HgO₆Ta₂ in P4₂/mnm, under biaxial strain of -3% in the (001) plane
functional: r2SCAN
mean atomic volume: 12 Å³/atom

ordered Ta₀.₂Nb₀.₈N in R3̄m, P = 3 GPa
functional: r2SCAN
mean atomic volume: 11 Å³/atom

AlIrO₄ in I4₁md, uniaxially strained by +1% along [110]
functional: MACE-MPA-0 (machine-learned potential)
mean atomic volume: 10 Å³/atom

karrooite (MgTi2O5) in Cmcm
functional: HSE06
mean atomic volume: 11 Å³/atom
experiment: volume 11.37 Å³/atom (diffraction)

C12H12O4 in C2/m, at 4.5 GPa
functional: r2SCAN+D3(BJ)
mean atomic volume: 7 Å³/atom

C7H4F2Se in P21/m
functional: HSE06+D3(BJ)
mean atomic volume: 14 Å³/atom

Cu₄HfZn in F4̄3m, uniaxially strained by -0.5% along [110]
functional: PET-OMat-S (machine-learned potential)
mean atomic volume: 14 Å³/atom

Ni2In in Pnma
functional: r2SCAN
mean atomic volume: 14 Å³/atom
experiment: Ni2In (P63/mmc): volume 12.97 Å³/atom (diffraction)